First-principles data

AgGeS2 [No. 31] | r²SCAN | average partial charge on silver by Bader partitioning: 0.45 e | average partial charge on germanium by Bader partitioning: 1.08 e | average partial charge on sulfur by Bader partitioning: -0.76 e
Li3ScP2 [No. 164] | r²SCAN | ΔE_hull: 29 meV atom⁻¹ | cohesive energy (E_coh): 3.66 eV per atom | density: 2.42 g/cc
C13H7Cl2N2O2 [P-1] | r²SCAN+rVV10 | mean atomic volume: 11 Å3/atom
CuAu4Zn2Ge [No. 166] | r²SCAN | L*: 88 | a*: 0.00 | colour coordinate b*: 3 | C*: 4
δ-Y2S3 [No. 11] | r²SCAN | average QTAIM atomic volume of Y: 14.6 Å^3 | average QTAIM atomic volume of S: 30.1 Å^3
RbAgNiF6 [No. 149] | HSE06 | largest magnitude of the magnetisation integrated over one Ni-centred atomic sphere: 1.74 Bohr magnetons | largest magnitude of the magnetisation integrated over one Ag-centred atomic sphere: 0.99 Bohr magnetons | largest magnitude of the magnetisation integrated over one F-centred atomic sphere: 0.13 Bohr magnetons
Rb2Cd3Cl8 [C2/m] | HSE06 | theoretical bandgap: 5.0 eV
AlF3 [No. 65] | r²SCAN | K_0: 89 GPa [lab value: AlF3 (R-3c): bulk modulus 53.06 GPa (powder, 295 K, diamond-anvil X-ray diffraction)]
LaYPdGa [No. 38] | r²SCAN | 4d orbital population per Pd atom (occupied states): 9.2 | centroid of the occupied Pd 4d PDOS (E_F = 0): -3.43 eV | 4s orbital population per Ga atom (occupied states): 1.2 | centroid of the occupied Ga 4s PDOS (E_F = 0): -6.30 eV | 4p orbital population per Ga atom (occupied states): 2.4 | centroid of the occupied Ga 4p PDOS (E_F = 0): -1.68 eV
Ta2Ga5 [No. 127] | r²SCAN | L*: 78 | a*: 1 | colour coordinate b*: 3 | C*: 3
AuInSe2 [No. 84] | r²SCAN+rVV10 | K_0: 16 GPa
Ra2MgPtO6 [No. 225] | r²SCAN | Pt magnetic moment: 0.54 Bohr magnetons | O magnetic moment: 0.19 Bohr magnetons
PdCrGeO6 [No. 102] | HSE06 | theoretical smallest direct band-gap energy E_g,dir: 2.26 eV
Ga2GeSe [No. 122] | r²SCAN | average electron effective mass: 0.06 m0
MnRu5Ga4 [P4/mmm] | r²SCAN | partial DOS of Mn 3d states at E_F per eV and Mn atom: 0.29 | partial DOS of Ru 4d states at E_F per eV and Ru atom: 1.07 | partial DOS of Ga 4s states at E_F per eV and Ga atom: 0.007 | partial DOS of Ga 4p states at E_F per eV and Ga atom: 0.12
TlGdMnSe3 [No. 63] | r²SCAN+rVV10 | electric field gradient V_zz at Mn: -3.41 ×10²¹ V/m² | η of the EFG at Mn: 0.17 | Mn quadrupolar coupling magnitude: 27.2 MHz | max. NQR freq. (Mn): 8.11 MHz
Zr2Mo3Cr [No. 166] | r²SCAN | stiffness coefficient c11: 289 GPa | stiffness coefficient c12: 163 GPa | stiffness coefficient c13: 115 GPa | stiffness coefficient c33: 224 GPa | stiffness coefficient c44: 49.5 GPa | stiffness coefficient c14: 1.1 GPa
Hf3TiIn2C2 [No. 156] | r²SCAN | absorptive part of the interband relative permittivity at 0.5 eV: 20 | absorptive part of the interband relative permittivity at 0.75 eV: 23 | absorptive part of the interband relative permittivity at 1 eV: 27 | absorptive part of the interband relative permittivity at 1.25 eV: 18 | absorptive part of the interband relative permittivity at 1.5 eV: 19 | absorptive part of the interband relative permittivity at 2 eV: 17
MgCdSe2 [I-42d] | r²SCAN+rVV10 | 4d orbital population per Cd atom (occupied states): 10 | occupied Cd 4d band centre relative to the VBM: -7.47 eV | 4p orbital population per Se atom (occupied states): 5.3 | occupied Se 4p band centre relative to the VBM: -1.64 eV
Rb3KAg2As2 [Pm] | r²SCAN+rVV10 | average QTAIM atomic volume of Rb: 29.0 Å^3 | average QTAIM atomic volume of K: 23.5 Å^3 | average QTAIM atomic volume of Ag: 30.3 Å^3 | average QTAIM atomic volume of As: 39.7 Å^3
NaGa4 [No. 139] | r²SCAN | average partial charge on sodium by Bader partitioning: 0.84 e | average partial charge on gallium by Bader partitioning: -0.21 e
ErHSe [No. 187] | r²SCAN (remark: 4f levels left out) | ΔE_hull: 0.0 meV atom⁻¹ | density: 8.56 g/cc
Ti5Ga2C3 [R-3m] | r²SCAN | K_0: 163 GPa
Ca2Zn3 [No. 63] | r²SCAN | mean atomic volume: 23 Å3/atom